Calculated properties

Compound; Symmetry; Case; Functional; Cell volume per atom [A^3/atom]; experiment
CuGaO2; R3m; +3% biaxial strain in the (0001) plane; GGA-PBEsol; 12; unstrained CuGaO2 (R-3m): volume 11.32 Å³/atom (diffraction)
monoclinic B2NP; Cm; -; DFT-LDA; 9; -